{"formula": "tetragonal AlZrCN", "sg": "P4/mmm", "xc": "LDA", "density of states within about 0.2 eV of the Fermi energy [states/eV per atom]": 0.248}
{"formula": "trigonal NaLi5As2", "sg": "P3m1", "xc": "LDA", "conduction-band effective mass [m_0]": 0.33}
{"formula": "monoclinic HfZr4NbN6", "sg": "Cm", "case": "-1.5% (001) biaxial strain", "xc": "r²SCAN", "volume [Å³ per atom]": 11.5}
{"formula": "LaNi4Ga", "sg": "P-6m2", "xc": "optB88-vdW", "density of states within about 0.2 eV of the Fermi energy [states/eV per atom]": 0.587}
{"formula": "hexagonal MoVSe4", "sg": "P-6m2", "case": "-2.25% (0001) biaxial strain", "xc": "rev-vdW-DF2", "maximum local spin moment [Bohr magnetons]": 0.672, "strain energy [meV/atom]": 13.32, "average in-plane stress (tensile positive) [GPa]": -4.710}
{"formula": "Ta2Ru2Ni3Si8", "sg": "R3m", "case": "+1% biaxial strain in the (0001) plane", "xc": "MACE-MPA-0 (machine-learned potential)", "strain energy [meV/atom]": 1.149, "average in-plane stress (tensile positive) [GPa]": 1.210}
{"formula": "CaF2-type NiSi2", "xc": "PBEsol", "volume [Å³ per atom]": 13.1, "measured": "volume 13.17 Å³/atom (diffraction)"}
{"formula": "GeVCSn", "sg": "R3m", "case": "at 2 GPa", "xc": "LDA", "volume [Å³ per atom]": 16.6}
{"formula": "Bi2Te3", "case": "sheet", "xc": "PBE", "average distance from each atom to its closest neighbor [Å]": 3.119, "geometric thickness (center to center of the outermost atoms) [Å]": 7.569, "lattice parameter a [Å]": 4.419, "average Te-site bond length (first coordination sphere) [Å]": 3.179}
{"formula": "hexagonal TaO2", "sg": "P63/mmc", "xc": "LDA", "density of states within about 0.2 eV of the Fermi energy [states/eV per atom]": 0.845}
{"formula": "CuPt-ordered GaAlAs2", "xc": "r2SCAN0", "computed E_g^dir [eV]": 2.329}
{"formula": "NaVO2", "sg": "R-3m", "case": "-1.5% biaxial strain in the (001) plane", "xc": "PBEsol", "remark": "not the ground state", "volume [Å³ per atom]": 10.0}